Calculated properties

Experimentally, LaMnSi (P4/nmm) has an ordered moment of 3.27 μB (for Mn, at 1.4 K, by neutron diffraction, on a polycrystal).
Q: What does rev-vdW-DF2 give for tetragonal LaMnSi in P4/nmm?
A: The density of electronic states g(E) within roughly 0.2 eV on either side of the Fermi level is 0.814 states/eV per atom, the spin polarization near the Fermi level is -62.01 % and the largest atomic spin magnetic moment is 1.805 μ_B.

Task: estimate the LDA result for a two-dimensional crystal of monoclinic PdSe3Sn in P2_1/m (thickness 1 layer) (remark: doubtful: the k-mesh, or the interpolation on it, may be too coarse).
Answer: density of electronic states g(E) within roughly 0.2 eV on either side of the Fermi level 0.358 states/eV per atom

Task: estimate the r2SCAN+SOC result for a (001)-oriented surface of monoclinic Au3Ca2Pd2 in C2/m (12.8-Å-thick slab).
Answer: density of electronic states g(E) within roughly 0.2 eV on either side of the Fermi level 0.339 states/eV per atom

Task: estimate the r2SCAN+SOC result for Y3RhAl3Sn2 in P-62m.
Answer: density of electronic states g(E) within roughly 0.2 eV on either side of the Fermi level 0.274 states/eV per atom

Q: What does PBEsol give for a (100)-oriented surface of tetragonal MgPSn in P4/nmm (13.1-Å-thick slab) (remark: doubtful)?
A: The density of electronic states g(E) within roughly 0.2 eV on either side of the Fermi level is 0.301 states/eV per atom.

Task: estimate the vdW-DF3-opt2 result for orthorhombic HfPV2 in Cmcm.
Answer: density of electronic states g(E) within roughly 0.2 eV on either side of the Fermi level 0.498 states/eV per atom

Task: estimate the HSEsol result for a (110)-oriented surface of tetragonal AuPt2 in I4/mmm (4.0-Å-thick slab).
Answer: density of electronic states g(E) within roughly 0.2 eV on either side of the Fermi level 0.970 states/eV per atom

Task: estimate the PBEsol result for a (010)-oriented surface of monoclinic N5OZr6 in C2/m (9.7-Å-thick slab).
Answer: density of electronic states g(E) within roughly 0.2 eV on either side of the Fermi level 0.547 states/eV per atom

Q: What does PBEsol give for a (001) film of Rh3Ni4 (about 12 Å thick ({100} on the underlying cubic axes), with Ru for the outermost Rh) (remark: doubtful)?
A: The density of electronic states g(E) within roughly 0.2 eV on either side of the Fermi level is 1.673 states/eV per atom and the largest atomic spin magnetic moment is 0.672 μ_B.

Q: What does HSE06 give for orthorhombic BrCoTe in Pmmn (remark: doubtful)?
A: The density of electronic states g(E) within roughly 0.2 eV on either side of the Fermi level is 0.256 states/eV per atom and the spin polarization near the Fermi level is -8.28 %.

Task: estimate the GAM result for a (100)-oriented surface of tetragonal AlCo2U2 in P4/mbm (3.5-Å-thick slab) (remark: doubtful).
Answer: density of electronic states g(E) within roughly 0.2 eV on either side of the Fermi level 2.081 states/eV per atom, spin polarization near the Fermi level 57.35 % and largest atomic spin magnetic moment 2.645 μ_B

Task: estimate the rVV10 result for a two-dimensional crystal of hexagonal platinum ditelluride in P6_3mc (number of layers: 2).
Answer: density of electronic states g(E) within roughly 0.2 eV on either side of the Fermi level 0.370 states/eV per atom

Task: estimate the r2SCAN+rVV10 result for a (0001)-oriented surface of trigonal Fe2Ni7 in P-31m (18.1-Å-thick slab).
Answer: density of electronic states g(E) within roughly 0.2 eV on either side of the Fermi level 0.844 states/eV per atom, spin polarization near the Fermi level -66.40 % and largest atomic spin magnetic moment 3.024 μ_B

Q: What does HSE06 give for the (100) surface of MnPt5 in Cmmm (7.7 Å film)?
A: The density of electronic states g(E) within roughly 0.2 eV on either side of the Fermi level is 0.514 states/eV per atom, the spin polarization near the Fermi level is 6.66 % and the largest atomic spin magnetic moment is 4.519 μ_B.

Q: What does OFR2 give for the (100) surface of SrScPt2Zn in I-4m2 (10.4 Å film)?
A: The density of electronic states g(E) within roughly 0.2 eV on either side of the Fermi level is 0.445 states/eV per atom.

Q: What does r2SCAN give for a (010)-oriented surface of tetragonal Al4GaIr in I4_1/amd (10.5-Å-thick slab)?
A: The density of electronic states g(E) within roughly 0.2 eV on either side of the Fermi level is 0.368 states/eV per atom.

Task: estimate the r2SCAN result for the (010) surface of Sr8MgIn2 in Immm (9.6 Å film).
Answer: density of electronic states g(E) within roughly 0.2 eV on either side of the Fermi level 0.768 states/eV per atom

Task: estimate the HSE06 result for Au9Sn in C2/m.
Answer: density of electronic states g(E) within roughly 0.2 eV on either side of the Fermi level 0.250 states/eV per atom

Q: What does LDA give for a (10-11)-oriented surface of rhombohedral AgRh2Sn4 in R-3m (10.9-Å-thick slab)?
A: The density of electronic states g(E) within roughly 0.2 eV on either side of the Fermi level is 0.643 states/eV per atom.

Task: estimate the r2SCAN result for a (10-10)-oriented surface of hexagonal Hf6Ti2Zr in P6/mmm (8.4-Å-thick slab).
Answer: density of electronic states g(E) within roughly 0.2 eV on either side of the Fermi level 0.934 states/eV per atom

Task: estimate the r2SCAN result for a (001)-oriented surface of monoclinic CrFe2Pd8 in C2/m (11.6-Å-thick slab) (remark: not the ground state).
Answer: density of electronic states g(E) within roughly 0.2 eV on either side of the Fermi level 0.799 states/eV per atom, spin polarization near the Fermi level -6.34 % and largest atomic spin magnetic moment 3.601 μ_B

Q: What does r2SCAN+D3(BJ)-ATM+SOC give for a (001)-oriented surface of orthorhombic InPt4 in Imma (13.9-Å-thick slab)?
A: The density of electronic states g(E) within roughly 0.2 eV on either side of the Fermi level is 0.753 states/eV per atom.

Task: estimate the r2SCAN result for a (110)-oriented surface of tetragonal CuFe2Hf3 in P4/mmm (4.4-Å-thick slab) (remark: doubtful).
Answer: density of electronic states g(E) within roughly 0.2 eV on either side of the Fermi level 0.770 states/eV per atom

Task: estimate the HSE06 result for a (110)-oriented surface of tetragonal Nb8W in I4/mmm (13.8-Å-thick slab).
Answer: density of electronic states g(E) within roughly 0.2 eV on either side of the Fermi level 1.012 states/eV per atom